Computed values

compound  symmetry  system  method  remark  result  expt.
Fe$_{3}$N$_{4}$  Fd-3m  on the lattice of Fe3O4  LDA  -  calculated energy gap 0.00 eV  -
CdHgZnTe$_{3}$  Imm2  -3% biaxial strain in the (001) plane  r2SCAN  -  calculated energy gap 0.62 eV  -
Mg$_{2}$ZnO$_{3}$  P-3m1  +2% biaxial strain in the (0001) plane, other dimensions held  PET-OMat-S (machine-learned potential)  without LO-TO splitting  ω$_{max}$(Γ) 568 1/cm  -
BaTiO3  Amm2  +3% biaxial strain in the (001) plane, other dimensions held  PBEsol  -  calculated minimum direct band gap 2.525 eV  unstrained BaTiO3 (tetragonal, P4mm): smallest direct gap 3.13 eV (single crystal, 298 K, from k^2 extrapolation, optical absorption edge)
ScInGa$_{2}$O$_{6}$  P3m1  at 6 GPa  HSEsol  -  calculated energy gap 3.80 eV  -
SrCaTiSnO$_{6}$  Pmm2  -  RPBE  doubtful  conduction-band effective mass 1.76 mₑ  -
Cs$_{2}$ReCl$_{6}$  Fm-3m  -  PBEsol  -  formation energy from the elements -1.39 eV atom⁻¹  -
AgBiCl$_{4}$  -  2D sheet  HSEsol  -  calculated minimum direct band gap 2.887 eV  -
CaAl$_{2}$SnO$_{6}$  R32  at 5 GPa  PBE0@PBE  -  calculated minimum direct band gap 3.538 eV  -
sinoite (Si$_{2}$N$_{2}$O)  -  +3% uniaxial strain along [010]  PBE  -  ε$_{s}$ 6.3  unstrained Si2N2O (Cmc21): static permittivity 4.8 (ceramic, at 10 GHz)
ZrTaTe$_{4}$  P-3m1  +0.75% uniaxial strain along [11-20]  r2SCAN+rVV10  -  density of states N(E) averaged over approximately E$_{F}$ ± 0.2 eV 0.522 states/eV per atom  -
face-centered cubic Pd  -  -  WC  -  volume per atom 14.7 Å³/atom  volume 14.71 Å³/atom (diffraction)
MnBr2  C2/m  +4.5% shear strain between [010] and [001]  LDA  -  maximum atom-resolved spin moment 4.690 μB; strain-induced change in total energy 1.217 meV/atom; shear component of the stress tensor 0.348 GPa  unstrained MnBr2 (trigonal, P-3m1): ordered moment 5 μB (for Mn, 1.35 K)
Na$_{2}$LiClBr$_{2}$  P3m1  -2% biaxial strain in the (0001) plane  GW (G0W0@LDA)  -  calculated minimum direct band gap 6.558 eV  -
CdHgS$_{2}$  P3m1  -3.6% biaxial strain in the (10-10) plane  Stillinger-Weber (force field)  without LO-TO splitting  ω$_{max}$(Γ) 384 1/cm  -
Ni$_{4}$SiGe$_{3}$  Pm  -1% uniaxial strain along [010]  r2SCAN  -  density of states N(E) averaged over approximately E$_{F}$ ± 0.2 eV 0.267 states/eV per atom; strain-induced change in total energy 0.580 meV/atom; uniaxial stress (tension positive) -1.282 GPa  -
SnNbGe$_{2}$  P-4m2  -  MACE-MPA-0 (machine-learned potential)  -  G$_{VRH}$ 4.17 GPa; modulus of elasticity (Hill average) 12.21 GPa; elastic modulus C$_{11}$ 65.64 GPa; elastic modulus C$_{12}$ 57.41 GPa; elastic modulus C$_{13}$ 54.81 GPa; elastic modulus C$_{33}$ 58.53 GPa  -
ZrGeO4  R-3m  -  PBEsol  -  volume per atom 25.6 Å³/atom  ZrGeO4 (I41/a): volume 10.41 Å³/atom (diffraction)
CuGaSeTe  -  2D sheet  PBEsol  -  average nearest-neighbor distance 2.424 Å; out-of-plane distance between the outermost atoms 4.450 Å; lattice parameter a 3.890 Å; ⟨d⟩ from the Cu site to its 4 NNs 2.423 Å  -
NiSnSe  P2$_{1}$3  -1% biaxial strain in the (111) plane  PBE  -  density of states N(E) averaged over approximately E$_{F}$ ± 0.4 eV 0.360 states/eV per atom; strain-induced change in total energy 1.900 meV/atom; direction-averaged in-plane stress σ$_{ip}$ (positive for tension) -1.559 GPa  -
HfSiO$_{4}$  Cmmm  -  r2SCAN  -  volume per atom 10.1 Å³/atom  HfSiO4 (I41/amd): volume 10.73 Å³/atom (diffraction)
Y$_{2}$ScAlN$_{4}$  R3m  R3m order with 10% unlike pairs  rev-vdW-DF2  -  calculated energy gap 0.00 eV  -
GaAlNP  P3m1  -  PBE  -  min. optical phonon freq. at Γ (imag. as negative) 119.8 1/cm  -
Ge$_{6}$SeTe$_{5}$  Cm  -  LDA  without LO-TO splitting  ω$_{max}$(Γ) 185 1/cm  -
ZrSnTe  P4/nmm  -  LDA  -  elastic modulus C$_{44}$ 64.12 GPa  -
FeMoPBi  P3m1  +3.38% shear strain between [0001] and [1-100]  PBEsol  -  electronic density of states at the Fermi level N(E$_{F}$) 1.042 states/eV per atom; average Fermi velocity 2.174 10⁵ m/s; near-E$_{F}$ spin polarization -48.04 %; maximum atom-resolved spin moment 1.266 μB; strain-induced change in total energy 4.448 meV/atom; shear component of the stress tensor 2.514 GPa  -
TaNbCo$_{6}$  P-6m2  +3.6% uniaxial strain along [1-100], other dimensions held  PBEsol  -  density of states N(E) averaged over approximately E$_{F}$ ± 0.2 eV 1.027 states/eV per atom; uniaxial stress (tension positive) 13.98 GPa  -
LuKTe2  I4/mcm  -  vdW-DF-C09  -  calculated minimum direct band gap 1.514 eV  -
Mg$_{2}$OS  P-6m2  at 10 GPa  CHGNet 0.3.0 (machine-learned potential)  -  volume per atom 12.5 Å³/atom  -
CrFeO$_{3}$  R3c  -  PBE  -  formation energy from the elements -1.63 eV atom⁻¹  -
HfZrTiN3  P-3m1  P-3m1 order with 0% unlike pairs  PBEsol  -  theoretical density 9.179 g/cm3; average nearest-neighbor distance 2.197 Å; lattice parameter a 3.139 Å; unit cell dimension c 15.25 Å  -
MgZnAl$_{4}$O$_{8}$  F-43m  -  SevenNet-0 (machine-learned potential)  -  B$_{0}$ 181 GPa  -